Computed values

| formula | symmetry | system | experimental value | functional | remark | highest phonon wavenumber at q = 0 (without LO–TO splitting) [1/cm] |
|---|---|---|---|---|---|---|
| HgZnAsI | P3m1 | on the lattice of CdZnAsI | - | PBE+D3(BJ) | without LO-TO splitting | 235 |
| tetragonal Sn2GeSi | P-4m2, No. 115 | - | - | DFT (r2SCAN) | without LO-TO splitting | 341 |
| tetragonal LuCeSn6 | P4/mmm, No. 123 | - | - | SevenNet-0 (machine-learned potential) | without LO-TO splitting | 80 |
| trigonal Mg5ZnO6 | P31m, No. 157 | external pressure of 5 GPa | - | DFT-PBEsol | without LO-TO splitting | 595 |
| hexagonal close-packed ruthenium | - | - | - | DFT-PBEsol | without LO-TO splitting | 268 |
| Ga3Al2Sb5 | R3m | - | - | DFT-PBE | without LO-TO splitting | 314 |
| InGa2Sb3 | P63mc | - | - | DFT-PBE | without LO-TO splitting | 199 |
| triclinic Si2GeN4 | P1, No. 1 | uniaxially strained by +0.5% along [010] | - | DFT-PBEsol | without LO-TO splitting | 998 |
| tetragonal PbSi2N4 | I-42d, No. 122 | - | - | GFN1-xTB (tight binding) | without LO-TO splitting | 826 |
| trigonal LiCaGaAs2 | P3m1, No. 156 | (0001) biaxial strain, ε_∥ = -3.6%, ε_⊥ = 0 | - | PBE+D3 | without LO-TO splitting | 421 |
| tetragonal BaAl4 | I4/mmm, No. 139 | external pressure of 6 GPa | - | DFT-PBEsol | without LO-TO splitting | 387 |
| L10 CoNi | P4/mmm | at 10 GPa | - | MEAM (force field) | without LO-TO splitting | 335 |
| cubic Ac2ZnHg | Fm-3m, No. 225 | - | - | DFT (LDA) | without LO-TO splitting | 91 |
| α-tin | - | - | Sn (alpha-Sn, diamond structure, Fd-3m): highest zone-centre phonon 197 cm⁻¹ (film, Raman spectroscopy) | GFN1-xTB (tight binding) | without LO-TO splitting | 213 |
| trigonal NbSi7C8 | P3m1, No. 156 | - | - | PET-OMAD-S (machine-learned potential) | without LO-TO splitting | 888 |
| monoclinic LaLuSe3 | P21/m, No. 11 | - | - | MACE-MPA-0+D3(BJ) (machine-learned potential) | doubtful: it relaxed to a cell whose proportions differ from the given one's by over 8%; without LO-TO splitting | 209 |
| BeSeO4 | I-4 | on the lattice of BeSO4 | - | DFT-PBEsol | without LO-TO splitting | 867 |
| B2 AuMg | Pm-3m | +1.2% uniaxial strain along [001] | - | DFT-PBE | without LO-TO splitting | 189 |
| cubic PdTe2 (palladium ditelluride) | Pa-3, No. 205 | external pressure of 2 GPa | - | MACE-MPA-0 (machine-learned potential) | without LO-TO splitting | 149 |
| cubic antiperovskite Ca3NP | - | - | - | DFT-PBEsol | without LO-TO splitting | 386 |
| tetragonal Nb2MnFe | P4/mmm, No. 123 | - | - | DFT-PBE | without LO-TO splitting | 268 |
| wurtzite mercury telluride | - | +2.4% equibiaxial strain in (11-20) | HgTe (zinc blende, F-43m): highest zone-centre phonon 116 cm⁻¹ (film, 1.5 K, resonant Raman scattering) | SevenNet-l3i5 (machine-learned potential) | without LO-TO splitting | 122 |
| δ-titanium hydride | - | - | - | CHGNet 0.3.0 (machine-learned potential) | without LO-TO splitting | 749 |
| TiSnS2Se2 | - | two-dimensional structure | - | PET-OMat-S (machine-learned potential) | without LO-TO splitting | 334 |
| hexagonal-diamond germanium | - | +0.75% equibiaxial strain in (0001) | unstrained Ge (4-layer polytype, P63/mmc): highest zone-centre phonon 299 cm⁻¹ (powder, Raman) | GFN1-xTB (tight binding) | without LO-TO splitting | 228 |
| Ga5P4As | R3m | - | - | DFT-PBE | without LO-TO splitting | 368 |
| orthorhombic Sn3SSe2 | Immm, No. 71 | - | - | rev-vdW-DF2 | without LO-TO splitting | 168 |
| monoclinic SnSi5C6 | Cm, No. 8 | - | - | GFN1-xTB (tight binding) | without LO-TO splitting | 798 |
| β-silicon nitride | - | uniaxially strained by +2.25% along [0001], zero transverse strain | unstrained Si3N4 (P63/m): highest zone-centre phonon 1047 cm⁻¹ (Raman) | PET-OMAD-S+D3(BJ) (machine-learned potential) | without LO-TO splitting | 1010 |
| tetragonal CoNiCuAl | I-4m2, No. 119 | - | - | SevenNet-l3i5 (machine-learned potential) | without LO-TO splitting | 326 |
| hexagonal lithium phosphide | - | +1% equibiaxial strain in (0001) | - | revPBE+D3(BJ) | without LO-TO splitting | 568 |
| cubic K2CuBiBr6 | Fm-3m, No. 225 | external pressure of 2 GPa | - | PET-MAD-S 1.6 (machine-learned potential) | without LO-TO splitting | 214 |